First-principles data

Compound, Space group, Case, Theory, Remark, Volume [Å³ per atom], experiment
monoclinic ordered Al0.5Ga0.5SbO4, P2, +0.5% equibiaxial strain in (001), r²SCAN, -, 10.3, -
V2Se, P4/nmm, -, r²SCAN+D3(BJ), -, 15.5, -
WPt3, P4/mmm, -, LDA, -, 14.8, -
orthorhombic AgAuMgPd, Pmmm, -, rMS-RPBEl, -, 16.3, -
trigonal AlCl6Cs2Li, P-3m1, -, PET-OMat-S (machine-learned potential), -, 29.0, -
orthorhombic Ir2Ru, Immm, -, HSE, -, 13.7, -
monoclinic Br2FeH4O2, C2/m, -, GGA-PBEsol, -, 13.5, -
Pt2AgCu, P4mm, -, EAM (force field), -, 14.5, -
chalcopyrite-type zinc germanium phosphide, -, +1% equibiaxial strain in (110), r²SCAN, -, 20.2, unstrained ZnGeP2 (I-42d): volume 20.05 Å³/atom (diffraction)
orthorhombic ordered Mg0.25Cd0.75O, Pmmm, -, HSE, -, 12.2, -
orthorhombic O2SSiZn, Pmc2_1, at 4 GPa, r²SCAN+rVV10, -, 11.6, -
Mn4GaC, I422, -, SevenNet-l3i5 (machine-learned potential), not the ground state; doubtful: it relaxed to a cell whose proportions differ from the given one's by over 8%, 11.0, -
rhombohedral PTeY2, R-3m, -, r²SCAN-L, -, 25.7, -
monoclinic AgO2Sr, C2/m, -, LDA, -, 14.6, -
cubic carbon, Fd-3m, +1.2% [111] uniaxial strain, r²SCAN, -, 5.7, unstrained C (Fd-3m): volume 5.67 Å³/atom (diffraction)
trigonal Ag2As2CaLa, P-3m1, -, GGA-PBEsol, -, 22.3, -
trigonal ordered In0.25Al0.75P, P3m1, -, GFN1-xTB (tight binding), -, 22.7, -
coloradoite (mercury telluride), -, -, GGA-PBEsol, -, 34.5, volume 33.70 Å³/atom (diffraction)
TiO2, P-3m1, -, rVV10, -, 11.8, "TiO2 (P42/mnm): volume 10.39 Å³/atom (300 K, diffraction)"
tetragonal Pd6SbSc, P4/mmm, -, GGA-PBEsol, -, 15.5, -
orthorhombic CuIr3, Cmmm, +2.4% [100] uniaxial strain, HSE, -, 13.7, -
chalcostibite copper antimony disulfide, -, -, BEEF-vdW, -, 22.0, volume 20.70 Å³/atom (diffraction)
tetragonal Br2ClInMg, P4/mmm, +2% [110] uniaxial strain, LDA, -, 25.8, -
Pd2CuAl3, P-3m1, -, vdW-DF, -, 14.9, -